Calculated properties

Within rev-vdW-DF2, orpiment (As2S3) (+2% biaxial strain parallel to (010)) is found to have a calculated band gap of 1.63 eV. Experimentally, unstrained As2S3 (monoclinic, P21/c) has a band gap of 2.5 eV. SrAl2As2 (R-3m) was studied in HSEsol, where its calculated band gap equals 0.55 eV. Sc4NiAu2Ga (R-3m) was studied in r2SCAN, where its calculated band gap equals 0.00 eV. In8Ge3 (C2/m) (+1.2% biaxial strain in the (001) plane) was studied in BEEF-vdW, where its calculated band gap equals 0.00 eV. Within r2SCAN+rVV10, Pb3SnS4 (Pmm2) is found to have a calculated band gap of 0.23 eV. Pt2CuAl (P2/m) (+1% uniaxial strain parallel to [001]) was studied in AM05, where its calculated band gap equals 0.00 eV. Ti5WZn2 (I4/mmm) was studied in HSE06, where its calculated band gap equals 0.00 eV. Mg4SSe2Te (Pmm2) (at 2 GPa) was studied in LDA, where its calculated band gap equals 1.84 eV. Within HSE06, PbBiSbB2O7 (R3) (using the BaBiSbB2O7 cell parameters) is found to have a calculated band gap of 3.13 eV. GaBiS4 (Cmmm) was studied in LDA (VWN), where its calculated band gap equals 0.00 eV. Within M06-SX, TlSnBi (I4mm) is found to have a calculated band gap of 0.00 eV. Within B3LYP, La4SnPbO10 (P2/m) (+4.5% uniaxial strain parallel to [010]) is found to have a calculated band gap of 2.83 eV. Ta2CrFeRu2 (C2/m) (+4.5% uniaxial strain parallel to [100]) was studied in r2SCAN+rVV10 (remark: doubtful), where its calculated band gap equals 0.00 eV. Within r2SCAN, Nb2Au4Cd3 (P-3m1) (using the Zr2Au4Cd3 cell parameters) is found to have a calculated band gap of 0.00 eV. Within rev-vdW-DF2, β-quartz GeO2 (P6222) is found to have a calculated band gap of 2.90 eV. Experimentally, GeO2 (rutile, P42/mnm) has a band gap of 4.6 eV (single crystal, spectroscopic ellipsometry). Within HSE06, Sn2TiTe2Se4 (C2/m) (-1% biaxial strain parallel to (001)) is found to have a calculated band gap of 0.00 eV.